Computed values

Q: What does HSE06+D3 give for CsCl3 (P6_3/mmc)?
A: The calculated band-gap energy is 3.54 eV.

Q: What does HSEsol give for TlPbMn2SeBr5 (Amm2)?
A: The magnetization M is 0.00 μB per atom.

Q: What does DFT (r2SCAN) give for Sc3GeB (Pm-3m)?
A: The G is 77 GPa and the E-modulus is 179 GPa.

Q: What does PBE0 give for LuZnF5 (C2/c)?
A: The mean atomic volume is 14.3 Å3/atom.

Q: What does DFT (r2SCAN) give for the (001) surface of MgPtO3 (C2/m) (remark: may be polar)?
A: The surface energy per unit area is 1.70 J m-2.

Q: What does DFT (r2SCAN) give for Fe13Si3 (Pm-3m)?
A: The crystal density is 7.43 g/cm3, the ΔE vs. competing phases is 17 meV atom⁻¹, the atomization energy per atom is 4.82 eV per atom and the electronic DOS g(E_F) is 0.72 per eV per atom.

Task: estimate the AMSET without the carriers' screening of phonons (r2SCAN's bands fitted to HSE06's, with spin-orbit coupling) result for AgCu3O2 (R-3m) (temperature: 600, bands: hse06, carriers: holes, doping: 19).
Answer: AMSET thermopower at 600 K for 10¹⁹ cm⁻³ hole doping 457 μV K⁻¹, maximum p-type power factor at 600 K from AMSET 12.7 μW/(cm K²), AMSET best-axis power factor S²σ at optimal hole doping at 600 K 15.6 μW/(cm K²), best-to-worst-axis S²σ ratio at 600 K from AMSET, at the hole concentration that maximises the best-axis S²σ 2.3 and maximum p-type thermoelectric figure of merit at 600 K (assumed κ_L) 0.42

Q: What does Boltzmann equation in PET-MAD, on a structure that the potential relaxed and DFT didn't give for CsHgAlTe3 (C2/c) (temperature: 300)?
A: The off-diagonal share of the lattice thermal conductivity at 300 K in an MLIP-based BTE calculation is 31.00 %, the MLIP-BTE ratio of four-phonon to total scattering for heat-conducting modes at T = 300 K is 17.0 %, the MFP below which phonons contribute 50% of κ_lat at 300 K (ML potential, BTE) is 7.8 nm, the lattice contribution to the a-axis thermal conductivity at 300 K (MLFF + BTE) is 0.32 W m-1 K-1, the bb component of the lattice thermal conductivity tensor at 300 K (BTE with MLIP force constants) is 0.24 W m-1 K-1 and the lattice contribution to the c-axis thermal conductivity at 300 K from Boltzmann transport theory with a machine learning potential (MLP) is 0.35 W m-1 K-1.

Task: estimate the r2SCAN+rVV10 result for MgAl2SiN4 (P2_1).
Answer: BTE-calculated LTC along the a axis at 300 K using r2SCAN 91.98 W m-1 K-1, BTE-calculated b-direction phonon thermal conductivity κ_ph at 300 K in r2SCAN 104.46 W m-1 K-1, c-axis κ_lat at 300 K from first-principles Boltzmann transport (r²SCAN) 92.45 W m-1 K-1, Λ_50 at 300 K (phonon BTE, r2SCAN) 333.1 nm, average LTC at 300 K excluding isotope scattering, from r2SCAN Boltzmann transport calculations 99.77 W m-1 K-1 and 4-phonon to total scattering rate ratio for heat-carrying modes (phonon BTE, r2SCAN, 300 K) 1.7 %

Q: What does r2SCAN+rVV10 give for SiP (P-3c1)?
A: The mean atomic volume is 21.3 Å3/atom.
Experimentally, SiP (Cmc21) has a volume of 20.64 Å³/atom (293 K, diffraction).

Q: What does Boltzmann equation in r2SCAN give for Be2Si2AsP3 (C2)?
A: The ratio of coherence conductivity κ_c to total lattice thermal conductivity κ_L at 300 K (BTE with the r2SCAN functional) is 0.06 %, the ratio of κ_L in the most conductive direction to that in the least conductive at 300 K (Boltzmann transport, r²SCAN) is 1.07, the minimum principal component of κ_ph(300 K) from the BTE at the r²SCAN level is 80.44 W m-1 K-1, the mean ratio of phonon line width to phonon frequency at 300 K (DFT-BTE, r2SCAN) is 0.24 % and the r²SCAN-calculated mean κ_ph at 300 K is 82.43 W m-1 K-1.

Q: What does DFT (r2SCAN) give for Os2Ir3 (R-3m)?
A: The mean atomic volume is 14.1 Å3/atom.

Q: What does DFT (r2SCAN) give for alpha-CsSb?
A: The G is 5 GPa and the E-modulus is 13 GPa.

Task: estimate the r2SCAN+U result for CrHfSbO6 (Pnc2).
Answer: crystal density 7.36 g/cm3 and ΔE vs. competing phases 46 meV atom⁻¹

Q: What does HSE06+D3 give for ZnInGaSnP4 (I-4)?
A: The calculated band-gap energy is 1.67 eV.

Task: estimate the r2SCAN+U result for LiNiCr(PO4)2 (Cm).
Answer: formation energy per atom -2.35 eV per atom